Calculations on orthorhombic MoP₂Ti [#44] with SevenNet-l3i5 (machine-learned potential) (remark: without LO-TO splitting) yield a top zone-centre optical mode of 375 cm-1.

Calculations on orthorhombic N₂OTi₂ [#36] with WC yield an electron effective mass of 0.91 mₑ.

Calculations on cubic Al₆GaN₈Sc [#216] with AM05 yield a theoretical energy gap of 3.26 eV.

With DFT-PBEsol, we obtain for substitutional iron on the gallium site (FeGa) (site 4 of 5) in monoclinic As₆Ga₅In [#8] (10% Fe doping) (remark: doubtful: the moment doesn't fit the electron count, so bands are partly filled on this k-mesh) a net magnetic moment of the simulation cell (spin only) of 4.066 μ_B and a largest atomic spin magnetic moment of 3.194 μ_B.

With DFT-PBEsol, we obtain for the (001) surface of AgReO4 [I41/a] (5.8 Å film) an ionisation energy of 7.08 eV.

Calculations on CdI2-type magnesium iodide with HSE06@PBE yield a theoretical energy gap of 4.39 eV.

With PBE0, we obtain for substitutional rhenium on the molybdenum site (ReMo) in 2H-molybdenum disulphide (1 out of 8) a theoretical largest Eg near the Fermi energy of 0.660 eV, a theoretical electronic gap between occupied and empty levels of 0.000 eV, a net magnetic moment of the simulation cell (spin only) of 1 μ_B and a largest atomic spin magnetic moment of 0.345 μ_B.

With DFT-r2SCAN, we obtain for the (110) surface of Mg4Ni3 [C2/m] (11.4 Å film) a γ_surf of 1.17 J/m^2.

Calculations on full-Heusler AlFe₂Nb with DFT-PBE yield a theoretical largest Eg near the Fermi energy of 0.268 eV and a theoretical electronic gap between occupied and empty levels of 0.268 eV.

With rev-vdW-DF2, we obtain for a (010)-oriented surface of orthorhombic GeNi₂Si [#26] (11.3 Å thick layer) a DOS within ~0.2 eV of EF of 0.484 states/eV per atom.

With DFT-PBEsol, we obtain for the (100) surface of marcasite-type RuP2 [Pnnm] (10.2 Å film) an average nearest-neighbor distance ⟨dNN⟩ of 2.247 Å, a film thickness (nucleus to nucleus) of 9.232 Å and a minimum nearest-neighbour distance of 2.206 Å.

Calculations on a neutral vacancy on the aluminum sublattice (VAl) (next to 8 Al and 4 Mg) in orthorhombic Al₂Mg [#63] (36-atom cell, Al-rich growth conditions) with DFT-PBE yield an E_form of 0.68 eV.

With DFT-PBE, we obtain for a (112̄0)-oriented surface of rhombohedral CuIn₂IrSn₂ [#166] (9.0 Å thick layer) (remark: doubtful) a DOS within ~0.2 eV of EF of 0.472 states/eV per atom.

With DFT-PBEsol, we obtain for Ga substituting for Ge in Sn2GeSi [R-3m] (25% Ga) a DOS within ~0.4 eV of EF of 0.187 states/eV per atom.

Calculations on the (001) surface of rutile SnO2 [P42/mnm] (9.7 Å film) with PET-OMAD-S (machine-learned potential) yield a γ_surf of 1.94 J/m^2.

With DFT-r2SCAN, we obtain for the (11-20) surface of MoSiC2 [P63mc] (7.8 Å film) a DOS within ~0.2 eV of EF of 0.427 states/eV per atom.

Calculations on zinc-blende ZnSe [F-43m] with DFT (LDA) yield a cell volume per atom of 21.7 Å^3/atom. As measured, it has a volume of 22.76 Å³/atom (diffraction).

Calculations on the (11-20) surface of InBP2 [R3m] (5.4 Å film) with r2SCAN+rVV10 yield an E_vac − E_CBM of 4.05 eV.

With revPBE, we obtain for a (110)-oriented surface of gallium(III) phosphide (GaP) (7.8 Å thick layer) an E_vac − E_CBM of 3.97 eV. Measurements on the (110) surface of GaP (F-43m) find an electron affinity of 3.45 eV (single crystal, (110) face, cleaved surface, approximate preliminary value, photoemission).

With DFT-PBEsol, we obtain for a (112̄0)-oriented surface of rhombohedral AsClInLi [#160] (4.2 Å thick layer) a γ_surf of 0.38 J/m^2.

Calculations on a (010)-oriented surface of orthorhombic GaN₂Sc [#59] (9.0 Å thick layer) with DFT-HSE06 yield a theoretical energy gap of 2.84 eV.

With DFT-PBE, we obtain for substitutional lutetium on the yttrium site (LuY) in hexagonal La₃Y [#194] (1 out of 6) a lattice parameter a of 7.504 Å, a c-axis length of 5.984 Å, a ⟨dNN⟩ (dopant site, 12-fold coordination) of 3.704 Å and a volumetric strain based on volume per atom of -0.400 %.

Calculations on a (100)-oriented surface of monoclinic MoSi₄W [#12] (11.8 Å thick layer) with DFT-PBEsol yield a DOS within ~0.2 eV of EF of 0.431 states/eV per atom.

With DFT-HSE06, we obtain for monoclinic Al₃AsGaSb₃ [#6] (remark: doubtful: it includes the strain energy of another functional's geometry) an enthalpy of mixing ΔH_mix from the Pm end members GaAl₃Sb₄ and GaAl₃As₄ of 22.22 meV atom⁻¹.